compound  space group  functional  cell volume per atom [Å^3/atom]  measured
Nb5Ge3  No. 140  SCAN  16  -
Mn3Sn  No. 194  DFT (PBE)  14  volume = 15.77 Å³/atom (diffraction)
galena (PbS)  Fm-3m  HSE06 hybrid DFT  27  volume = 26.15 Å³/atom (diffraction)
cementite (iron carbide)  No. 62  revPBE  10  volume = 9.66 Å³/atom (20 K, diffraction)